Simulation summary

According to r2SCAN, La2PdCu3Zn4 in P-4m2 has an average volume per atom of 18.4 Å^3/atom.
At the r2SCAN level, Na2BeGe2O6 in Fdd2 shows an average volume per atom of 12.5 Å^3/atom.
According to r2SCAN, Ca3Rh2P2 in Pbcm has an average volume per atom of 19.8 Å^3/atom.
According to r2SCAN, RaCa2(CO3)2F2 in Cmcm has an average volume per atom of 13.6 Å^3/atom.
According to r2SCAN, K2Cu(SeO4)2·6H2O Tutton's salt has an average volume per atom of 11.1 Å^3/atom. As measured, it has a volume of 11.17 Å³/atom (diffraction).
At the r2SCAN level, Ca2CuIrO6 in P-1 shows an average volume per atom of 11.6 Å^3/atom.
At the r2SCAN level, CaNi2Al4 in Pnma shows an average volume per atom of 15.8 Å^3/atom.
According to r2SCAN, SrCdP2O7 in P21/c has an average volume per atom of 13.7 Å^3/atom.